Computed values

WIrCoNi [Pmmm] by TPSS -> cell volume per atom 12.6 Å³/atom
Zn5S3Se2 [R3m] by PBE -> average electron effective mass 0.14 m_0
ordered Cd0.25Hg0.25Zn0.5Te [I-4, no. 82], +1.5% uniaxial strain along [110] by PBEsol -> strain averaged over the two transverse directions -0.479 %
Mg6ZnS7 [R-3m, no. 166], +1.5% uniaxial strain along [0001] by PBE -> computed minimum direct band gap 2.182 eV
LaScO3 (lanthanum scandate) [P3m1, no. 156] by LDA -> mh* (harmonic average over directions) 1.896 m_0
Cd2PI [P3m1], +3% uniaxial strain along [11-20], other dimensions held by PBEsol -> lowest zone-center optical phonon frequency (negative if imaginary) 32.51 cm^-1
ZrRuPBr [Pmm2, no. 25] by PET-OMAD-S (machine-learned potential) -> lowest zone-center optical phonon frequency (negative if imaginary) -50.33 cm^-1
TaWS2Se2 [P3m1, no. 156], -3% biaxial strain in the (0001) plane by PBE+D3(BJ) -> lattice parameter a 3.190 angstrom, c lattice constant 12.45 angstrom, theoretical density 8.885 g/cm^3, mean nearest-neighbour distance 2.461 angstrom, shortest S–neighbor distance in the first coordination shell 2.406 angstrom, maximum distance from S to its first-shell neighbors 2.433 angstrom
ZnGeSi2N4 [I-4, no. 82], at 1.5 GPa by PBEsol -> computed band gap Eg 0.00 eV
TiSiC2 [P3m1, no. 156] by RPBE -> mh* (harmonic average over directions) 0.423 m_0
WMoIr2Co4 [Amm2], +1.2% shear strain between [001] and [100] by PBEsol -> density of states N(E) averaged over approximately EF ± 0.2 eV 0.793 states/eV per atom, spin polarization around the Fermi energy 8.25 %, largest local spin magnetic moment μ_spin 0.531 μB, E_strain 0.729 meV atom⁻¹, shear stress 1.572 GPa
SnZn5S6 [P3m1, no. 156] by PBEsol -> cell volume per atom 20.9 Å³/atom
fluorite calcium fluoride by PBEsol -> ΔHf -3.97 eV per atom [experimental value: formation enthalpy = -1228 kJ/mol, or -4.2425 eV/atom (fluorite, 298.15 K)]
MgSe (magnesium selenide) [P63mc, no. 186] by r2SCAN+D4 -> εs 6.6
La2CoCuSb4 [P-4m2, no. 115] by LDA -> computed band gap Eg 0.00 eV
ScGaInAlO6 [Cm, no. 8], +0.8% uniaxial strain along [010] by PBEsol -> computed minimum direct band gap 2.868 eV
VCuO4 [Imma, no. 74] by LDA (remark: doubtful: the gap is so narrow that the bands may be crossed or inverted) -> computed minimum direct band gap 0.309 eV
CdSnGa4O8 [F-43m, no. 216] by LDA -> mh* (harmonic average over directions) 1.038 m_0
Hf3MoN4 [Pmn21, no. 31], +0.8% uniaxial strain along [001] by LDA -> lattice parameter a 5.688 angstrom, cell parameter along the b axis 5.955 angstrom, c lattice constant 5.197 angstrom, theoretical density 12.97 g/cm^3, mean nearest-neighbour distance 2.210 angstrom, shortest Mo–neighbor distance in the first coordination shell 2.199 angstrom
wurtzite gallium nitride [P63mc, no. 186] by PBE (remark: without LO-TO splitting) -> maximum zone-center phonon frequency (no LO-TO splitting) 653 cm^-1 [experimental value: highest zone-centre phonon = 692 cm⁻¹ (300 K, inelastic x-ray scattering)]
Ta3AlC2 MAX phase, -2% biaxial strain in the (0001) plane by r2SCAN -> density of states N(E) averaged over approximately EF ± 0.4 eV 0.141 states/eV per atom
AuGaTe2 [I4/mcm, no. 140] by PBEsol -> density of states N(E) averaged over approximately EF ± 0.4 eV 0.292 states/eV per atom
ordered Ba0.5Ca0.5TiO3 [Fm-3m, no. 225], +1.5% biaxial strain in the (111) plane by r2SCAN -> computed band gap Eg 2.11 eV
RuPtS4 [Cmmm, no. 65], at 9 GPa by PBE -> cell volume per atom 17.2 Å³/atom
ZrTiV2Si4 [Pmm2] by revTPSS -> density of states N(E) averaged over approximately EF ± 0.2 eV 0.563 states/eV per atom
ordered Hf0.5Ti0.5SSe, freestanding sheet, +1.5% biaxial strain in its plane by PBE -> VBM depth below vacuum 5.66 eV
Pb3ZrHf2O9 [Cm, no. 8] by PBEsol -> theoretical density 9.374 g/cm^3, mean nearest-neighbour distance 2.106 angstrom, lattice parameter a 10.26 angstrom, cell parameter along the b axis 5.844 angstrom, c lattice constant 7.170 angstrom, conventional unit-cell parameter β 90.56 degrees
ordered W0.25Mo0.75S2 [Pmm2, no. 25], +2% biaxial strain in the (010) plane by SevenNet-0+D3(BJ) (machine-learned potential) -> E_strain 11.78 meV atom⁻¹, avg. in-plane stress (+ = tension) 5.300 GPa
ordered W0.5Mo0.5S2 [P-6m2, no. 187] by rev-vdW-DF2 -> cell volume per atom 17.9 Å³/atom
Ga3Al4PAs6 [Cm, no. 8], -1% biaxial strain in the (100) plane by PBE -> lattice parameter a 13.44 angstrom, cell parameter along the b axis 3.995 angstrom, c lattice constant 11.98 angstrom, theoretical density 4.138 g/cm^3, mean nearest-neighbour distance 2.442 angstrom, shortest As–neighbor distance in the first coordination shell 2.457 angstrom
ordered W0.5Mo0.5N [P63/mmc, no. 194] by PBE (remark: doubtful: it includes the strain energy of another functional's geometry) -> ΔHf -0.27 eV per atom
ordered KTa0.5Nb0.5O3 [Pm, no. 6] by HSE06@PBE -> computed band gap Eg 3.78 eV [experimental value: KTa0.5Nb0.5O3 (alloy): band gap = 3.6 eV]